Computed values

Within hybrid DFT (HSE06), ordered Ga2Te1.5Se1.5 (P1, No. 1) (at 4 GPa) is found to have a calculated band-gap energy of 1.89 eV.
Within DFT (r2SCAN), Ga4BSb5 (Imm2) (remark: doubtful) is found to have an electron band mass of 0.05 m0.
Cd2Zn2S3Se (Cmm2) was studied in WC, where its E_f equals -0.68 eV per atom.
Al1 F2 O6 Sc1 Se2 (Pm, No. 6) was studied in DFT (PBEsol), where its E_f equals -2.11 eV per atom.
NbCr3 (Immm) was studied in revTPSS (remark: doubtful: it includes the strain energy of another functional's geometry), where its E_f equals 0.14 eV per atom.
Within WC, MgYSiGe2 (P3m1) is found to have a V/N of 21.0 Å^3/atom.
Ti2Pt2GeSi (R3m) (-1% biaxial strain in the (0001) plane) was studied in DFT (r2SCAN), where its lowest q = 0 optical phonon frequency ν_opt (minus sign if imaginary) equals 61.92 cm⁻¹, its orientationally averaged electronic relative permittivity ε_r,∞ equals 16.75 and its direction-averaged n(0) equals 4.092.
In1 N3 Sc2 (Immm, No. 71) (+2% uniaxial strain along [100]) was studied in r2SCANh, where its calculated smallest valence-to-conduction band gap at the same k-point equals 2.760 eV.
Ba2 Cd1 O3 (C2/c, No. 15) was studied in DFT-LDA, where its calculated smallest valence-to-conduction band gap at the same k-point equals 1.979 eV.
Ba2O8I3Br (C2) was studied in DD-r2SCANH, where its calculated band-gap energy equals 3.52 eV.
Within PBEsol+D3(BJ)+SOC, disodium diselenide (R3m, No. 160) is found to have a calculated smallest valence-to-conduction band gap at the same k-point of 0.211 eV.
N5 Ta1 Ti2 W2 (P3m1, No. 156) was studied in DFT (r2SCAN), where its DOS near E_F (about ±0.2 eV) equals 0.396 states/eV per atom.
ScIn3N4 (P-43m) was studied in SCAN+rVV10, where its calculated band-gap energy equals 1.38 eV.
Within DFT-LDA, Br1 Cl3 F4 K2 Ti2 (I4mm, No. 107) is found to have a DOS near E_F (about ±0.4 eV) of 0.407 states/eV per atom, a spin polarisation of the electronic states near the Fermi level of 92.09 % and a largest local spin magnetic moment μ_spin of 0.930 μB.
MgZnO2 (P4/mmm) (3 + 3 superlattice) was studied in rigid-ion Morse (force field), where its V/N equals 9.3 Å^3/atom.
titanium orthosilicate (Cmmm, No. 65) (+3% shear strain between [010] and [001]) was studied in DFT (PBEsol), where its lowest q = 0 optical phonon frequency ν_opt (minus sign if imaginary) equals 90.53 cm⁻¹, its mean κ_lat (T = 300 K) equals 24.20 W/(m·K) and its isotropic average of the lattice thermal conductivity tensor at room temperature in the absence of isotopic disorder equals 24.38 W/(m·K).
Ge1 Hf1 Te1 (P4/nmm, No. 129) was studied in DFT (PBEsol), where its arithmetic mean of the Voigt and Reuss shear moduli equals 67.54 GPa, its Hill-averaged Young's modulus equals 167.0 GPa, its elastic stiffness constant C11 equals 171.8 GPa, its elastic stiffness constant C12 equals 75.61 GPa, its elastic stiffness constant C13 equals 71.74 GPa and its elastic stiffness constant C33 equals 169.4 GPa.
Rh2 Zr1 (Fd-3m, No. 227) was studied in MACE-MPA-0 (machine-learned potential), where its longitudinal wave velocity of the polycrystalline aggregate equals 5.095 km/s, its transverse wave speed c_T in a polycrystalline solid equals 2.537 km/s and its θ_D from the mean sound velocity equals 331.5 K.
Within DFT (PBEsol), SnC7 (P-43m) is found to have an electron band mass of 0.48 m0.
Within r2SCAN+D3(BJ), bismuth thiobromide (P21/m, No. 11) (remark: without LO-TO splitting) is found to have a highest optical phonon frequency at Γ of 260 cm⁻¹. In experiments on BiSBr (Pnma), the highest zone-centre phonon is 287 cm⁻¹ (at room temperature, by Raman spectroscopy, on crystals).
Bi1 Cl6 Ga1 (P312, No. 149) was studied in HSE06+D3, where its V/N equals 28.7 Å^3/atom.
Within vdW-DF3-opt1, β-plumbic oxide (+2.4% biaxial strain in the (100) plane) is found to have a lowest q = 0 optical phonon frequency ν_opt (minus sign if imaginary) of 80.66 cm⁻¹.
Within r2SCAN+rVV10, Bi4 Mg5 Sr1 (P-3m1, No. 164) is found to have an electron band mass of 0.26 m0.
Within DFT (r2SCAN), Ca1 O6 Sc2 Ti1 (R3, No. 146) is found to have an E_f of -3.59 eV per atom.
Al3 As6 Bi1 Ga2 (P3m1, No. 156) (on the lattice of InGa2Al3As6) was studied in SOGGA, where its calculated band-gap energy equals 0.18 eV.
S1 Se2 Te1 Zn4 (Pmm2, No. 25) was studied in Stillinger-Weber (force field), where its V/N equals 23.6 Å^3/atom.
Pb2 Se3 Sn2 Te1 (Pmmm, No. 47) was studied in DFT (PBEsol), where its E_f equals -0.44 eV per atom.
Cu2 Ge1 O3 (Imm2, No. 44) was studied in DFT (PBEsol), where its V/N equals 11.7 Å^3/atom.
Within DFT (r2SCAN), Be1 Cd1 Mg2 Te4 (Cm, No. 8) is found to have a static dielectric constant of 8.6.
Ag2 Ba1 S3 Se1 Si1 (Cm, No. 8) was studied in DFT (r2SCAN), where its cell parameter a equals 8.162 angstrom, its b lattice parameter equals 9.602 angstrom, its c-axis length equals 6.309 angstrom, its mass density equals 4.837 g/cm^3, its average nearest-neighbor distance ⟨d_NN⟩ equals 2.401 angstrom and its β angle of the conventional unit cell equals 129.4 deg.
Fe2 In3 (P-3m1, No. 164) was studied in DFT (PBEsol), where its elastic stiffness constant C13 equals 42.97 GPa, its elastic stiffness constant C33 equals 194.5 GPa, its elastic stiffness constant C44 equals 43.45 GPa, its largest local spin magnetic moment μ_spin equals 2.252 μB, its Poisson's ratio (Voigt–Reuss–Hill average) equals 0.344 and its longitudinal wave velocity of the polycrystalline aggregate equals 4.050 km/s.
KNbO3 (P4mm) was studied in DFT (r2SCAN), where its cell parameter a equals 3.976 angstrom, its c-axis length equals 4.107 angstrom, its mass density equals 4.605 g/cm^3, its average nearest-neighbor distance ⟨d_NN⟩ equals 2.092 angstrom and its mean bond length at the K site for 12-fold coordination equals 2.844 angstrom. As measured, it has a = 3.997, c = 4.063 Å (tetragonal). As measured, KNbO3 (Amm2) has a density of 4.59 g/cm³ (298 K).